Calculated properties

Q: What does vdW-DF-cx give for pyrite-type manganese ditelluride [Pa$\bar{3}$, #205] (remark: in its own antiferromagnetic order)?
A: The net moment is 0.00 μB per atom.

Task: estimate the vdW-DF2 result for CsAg5Te3 [P42/mnm].
Answer: volume 32.1 Å³ per atom
Measurements on it find a volume of 27.51 Å³/atom (diffraction).

Task: estimate the r²SCAN+rVV10 result for chalcopyrite ZnGeAs2 [I-42d].
Answer: calculated least direct gap 0.67 eV
In experiments on ZnGeAs2 (I-42d), the band gap is 1.15 eV.

Q: What does DFT (r2SCAN) give for Ni3Sn4 [C2/m]?
A: The cohesive energy is 3.99 eV per atom.

Q: What does PBE+D3 give for delafossite silver indium oxide [R$\bar{3}$m, #166]?
A: The calculated band gap is 0.27 eV.
In experiments on it, the band gap is 1.92 eV (α, delafossite).

Task: estimate the SCAN result for zinc-blende aluminium phosphide.
Answer: volume 20.4 Å³ per atom

Q: What does r²SCAN0 give for rock-salt potassium bromide (remark: of the electrons alone, at long wavelengths)?
A: The refractive index is 1.54 and the birefringence is 0.000.
In the lab, it shows a refractive index of 1.56 (at 632 nm).

Q: What does HSEsol give for Cs2AgF4 [Cmce]?
A: The volume is 20.8 Å³ per atom.
Experimentally, Cs2AgF4 (I4/mmm) has a volume of 21.27 Å³/atom (diffraction).

Task: estimate the r²SCANh result for CsMnBr$_3$ (cesium manganese tribromide) [P6$_3$/mmc, #194].
Answer: spin moment of Mn 4.53 μB
Measurements on it find an ordered moment of 3.5 μB (CsNiCl3 type, for Mn, 4.5 K).

Task: estimate the BLYP result for rock-salt YS [Fm-3m].
Answer: longitudinal speed of sound 5.48 km/s, transverse speed of sound 2.91 km/s and Debye temperature 328 K
As measured, it has a longitudinal speed of sound of 5.794 km/s (single crystal, isotropic average of ultrasonic single-crystal elastic constants), a transverse speed of sound of 3.18 km/s (from the elastic constants, on a single crystal) and a Debye temperature of 387 K (NaCl structure, from elastic constants, from measured elastic constants).

Q: What does MS2 give for demicheleite-(I) (BiSI) [Pnma]?
A: The volume is 31.9 Å³ per atom.
Measurements on BiSI (Pnma) find a volume of 29.62 Å³/atom (diffraction).

Task: estimate the revPBE result for B2 IrLu [Pm$\bar{3}$m, #221].
Answer: energy of formation -0.88 eV per atom
When IrLu (Pm-3m) is measured, the formation enthalpy is -171 kJ/mol (298 K, high temperature calorimetry).

Task: estimate the DFT (r2SCAN) result for matlockite-type barium fluoride chloride [P4/nmm, #129].
Answer: longitudinal speed of sound 4.04 km/s

Task: estimate the r²SCAN0 result for FeB-type NiY [Pnma, #62].
Answer: volume 19.9 Å³ per atom
In experiments on it, the volume is 20.34 Å³/atom (diffraction).

Task: estimate the HSEsol result for rock-salt lithium hydride.
Answer: isotropic shear modulus 46.4 GPa, isotropic Young's modulus 98.9 GPa, isotropic Poisson's ratio 0.0656, elastic constant C11 91.6 GPa, elastic constant C12 11.1 GPa and elastic constant C13 11.1 GPa
Measurements on it find a shear modulus of 35.6 GPa (powder, ultrasonic pulse-echo), a Young's modulus of 79.3 GPa (polycrystal, 298 K, 7Li isotope, Voigt average of single-crystal constants, ultrasound), a Poisson's ratio of 0.089 (powder, ultrasonic pulse-echo), a C11 of 67.2 GPa (single crystal, 298 K, 7Li isotope, adiabatic) and a C12 of 14.8 GPa (NaCl type, single crystal, 298 K, 7Li isotope, ultrasonic).

Q: What does PBE0, Reuss's bound, as under hydrostatic pressure give for ferroelectric sodium nitrite?
A: The bulk modulus is 25 GPa.
In experiments on NaNO2 (Imm2), the bulk modulus is 21.9 GPa (single crystal, diamond-anvil single-crystal XRD).

Q: What does BEEF-vdW give for Zn$_2$MoO$_7$Te [P2$_1$, #4]?
A: The lattice constant a is 5.227 Å, the lattice constant b is 8.815 Å, the lattice constant c is 7.448 Å and the cell angle β is 100.37 degrees.

Q: What does B3LYP give for Be4Si2O7(OH)2 [Cmc21]?
A: The energy of formation is -2.72 eV per atom.

Q: What does B3LYP give for CrPdO$_2$ [R$\bar{3}$m, #166]?
A: The elastic constant C33 is 521 GPa, the elastic constant C44 is 54.5 GPa and the elastic constant C66 is 80.6 GPa.

Task: estimate the DFT-PBEsol result for D023 hafnium trialuminide [I4/mmm, #139].
Answer: volume 16.8 Å³ per atom

Task: estimate the PBE+D3 result for chalcopyrite manganese germanium diarsenide (remark: in its own antiferromagnetic order).
Answer: net moment 0.00 μB per atom

Q: What does DFT (r2SCAN) give for SnBa$_2$CsS$_4$Cl [P2$_1$/c, #14]?
A: The calculated band gap is 3.11 eV.
Experimentally, SnBa2CsS4Cl (α, monoclinic) has a band gap of 2.6 eV.

Q: What does r²SCAN0 give for danburite (CaSi$_2$B$_2$O$_8$)?
A: The volume is 10.3 Å³ per atom.
In experiments on it, the volume is 10.45 Å³/atom (298 K, diffraction).

Task: estimate the vdW-DF-cx result for half-Heusler TiNiSn [F-43m].
Answer: isotropic shear modulus 73.0 GPa, isotropic Young's modulus 186 GPa, isotropic Poisson's ratio 0.274, elastic constant C11 241 GPa, elastic constant C12 84.8 GPa and elastic constant C13 84.8 GPa
Experiment gives it a shear modulus of 67.5 GPa (half-Heusler, isotropic polycrystal, printed as c44, RUS), a Young's modulus of 171.6 GPa (half-Heusler, polycrystal, RUS) and a Poisson's ratio of 0.271 (half-Heusler, polycrystal, RUS).